Calculated properties

We ran DFT (PBEsol) on Pb4SnS3Se2 [I4/mmm] (+1.2% biaxial strain in the (110) plane) and found that its volume is 27 Å³ per atom.
When F6 Sr1 W1 [R-3m, No. 166] is calculated with vdW-DF2, the volume is 15 Å³ per atom.
When rock salt YbAs is calculated with HISS, the volume is 25 Å³ per atom. As measured, YbAs (Fm-3m) has a volume of 23.12 Å³/atom (diffraction).
When C6H12N2PdS4 [P-1, No. 2] (at 3 GPa) is calculated with PET-OMat-S+D3(BJ) (machine-learned potential), the volume is 9 Å³ per atom.